CdSnO3 in No. 12, Cd-site Zn, 1 in 6
functional: HSE06@PBE
computed max. energy gap near E_F: 2.305 eV
computed HOMO-LUMO gap: 2.305 eV
expt.: undoped CdSnO3 (Pnma): band gap = 3.0 eV (powder)

Pb2SO, freestanding sheet
functional: LAK
remark: doubtful: it includes the strain energy of another functional's geometry
alloy formation energy referenced to the corresponding PbO and PbS sheets: 306.8 meV atom⁻¹

SrFe2As2 in No. 139, neutral As antisite on the Fe site, 25-atom cell, from the pure elements
functional: PBEsol
energy of formation: 2.52 eV

BiSbAs2O10 in P-1, neutral O vacancy (site 2 of 5), 28-atom cell, from the pure elements
functional: PBE
energy of formation: 1.64 eV

Ni3Al4 in No. 12, (001) face, 13.7 Å film
functional: PBE
work function Φ: 4.40 eV

In2GaAl2As5 in R3m, (11-20) surface, 8.3 Å film
functional: PBEsol
computed E_g: 1.06 eV

CsBiF6 in No. 148, (11-20) face, 4.1 Å film
functional: PBE+D3(BJ)
electron affinity (EA): 6.38 eV

HfZr2N3 in No. 164, (10-10) face, 11.1 Å film
functional: PBEsol
work function Φ: 3.83 eV

CoPtSi2 in No. 26, (010) face, 17.7 Å film
functional: MACE-MPA-0 (machine-learned potential)
E_surf: 1.89 J m-2

ZnSnAsP in Cc, neutral P vacancy, 32-atom cell, from the pure elements
functional: PBEsol
energy of formation: 1.64 eV

ordered Li3OCl0.5Br0.5 in No. 123, neutral Br-site vacancy, 40-atom cell, from the pure elements
functional: r2SCAN
energy of formation: 4.30 eV

ordered Sn0.5Ge0.25Si0.25O2 in No. 5
functional: PBE
effective mass of electrons: 0.52 m_e

NbSnPtSe4S2, freestanding sheet
functional: SCAN
remark: doubtful: it includes the strain energy of another functional's geometry
formation energy per atom: -0.54 eV per atom

PbSb2O6-type CaSb2O6 in No. 162, (11-20) face, 10.5 Å film
functional: revTPSS
ionization energy: 7.22 eV

tetragonal BaO2 in No. 139, (001) face, 3.4 Å film
functional: r2SCAN
ionization energy: 4.45 eV

Co, (0001)-oriented slab, about 12 Å thick, with Ru for the outermost Co
functional: PBEsol
work function Φ: 5.33 eV

2H-MoSe2 in P63/mmc
functional: HSE06
computed max. energy gap near E_F: 1.350 eV
computed HOMO-LUMO gap: 1.350 eV
expt.: band gap = 1.1 eV (layer-type)

CoRuPt2Ni4Si8 in No. 8
functional: PET-OMat-S (machine-learned potential)
highest phonon frequency at q = 0 for the cell used in the calculation: 430.3 1/cm
CoPtNi2Si4–RuPtNi2Si4 mixing energy (Pm endmembers as reference): 5.824 meV atom⁻¹

tetragonal rutile VO2, vanadium-site W, 12.5% W
functional: LDA
unit-cell edge length a: 4.571 Å
lattice parameter c: 2.743 Å
⟨d⟩ from the doped site to its 6 NNs: 1.927 Å
per-atom volume change ΔV/V_0: 2.370 %

V3CN2 in No. 164
functional: PBE
average DOS within approximately ±0.4 eV of the Fermi level: 0.737 states/eV per atom

PbSi2N4 in I-42d, Sb substituting for Pb, 1 in 4
functional: PBEsol
remark: doubtful
total magnetization of the cell: 0.382 Bohr magnetons
highest spin magnetic moment among all atomic sites: 0.063 Bohr magnetons

FePt2Ni in No. 47, (110) face, 4.3 Å film
functional: PBEsol
average DOS within approximately ±0.2 eV of the Fermi level: 1.212 states/eV per atom
spin polarization near E_F: -40.88 %
highest spin magnetic moment among all atomic sites: 3.142 Bohr magnetons

W3Se5S, freestanding sheet
functional: rev-vdW-DF2
formation energy per atom: -0.54 eV per atom

BiInSe3 in No. 160
functional: revPBE+D3(BJ)
computed E_g: 0.76 eV
expt.: BiInSe3 (alloy, R-3m): band gap = 0.85 eV (film, optical)

TiOCl in No. 59, freestanding sheet, 1 layer
functional: PBE+D3(BJ)
computed E_g: 0.00 eV
expt.: bulk TiOCl (Pmmn): band gap = 1.8 eV

ordered In0.5Ga0.5P in No. 166
functional: PBEsol
average DOS within approximately ±0.4 eV of the Fermi level: 0.464 states/eV per atom

Ca2NbTiO6 in No. 123
functional: PBEsol
V/N: 12.0 A^3/atom

rutile MnF2 in P42/mnm, neutral H interstitial, 24-atom cell
functional: r2SCAN+rVV10
remark: doubtful: the cell's symmetry or starting geometry may have kept it from a lower structure
total magnetization of the cell: 0.035 Bohr magnetons

MgCdZnTe3 in No. 186
functional: PBE
remark: doubtful: it includes the strain energy of another functional's geometry
formation energy per atom: -0.57 eV per atom

TiO2-II in No. 60, O-site P, 1 in 16
functional: HSE06
computed max. energy gap near E_F: 1.360 eV
computed HOMO-LUMO gap: 0.903 eV
total magnetization of the cell: 1 Bohr magnetons
highest spin magnetic moment among all atomic sites: 0.436 Bohr magnetons
expt.: TiO2 (Pbcn): band gap = 3.18 eV (powder, nanostructure, valence-loss EELS and UV-VIS diffuse reflectance)

FePd in No. 194
functional: SevenNet-0 (machine-learned potential)
G_VRH: 47.26 GPa
Hill-averaged Young's modulus: 126.4 GPa
second-order elastic constant C11: 152.9 GPa
second-order elastic constant C12: 87.78 GPa
second-order elastic constant C13: 95.14 GPa
second-order elastic constant C33: 403.4 GPa

cubic CdTe in No. 216, (110) face, 11.6 Å film
functional: PBE
ionization energy: 5.19 eV
expt.: ionisation energy = 5.78 eV ((110) face, photothreshold)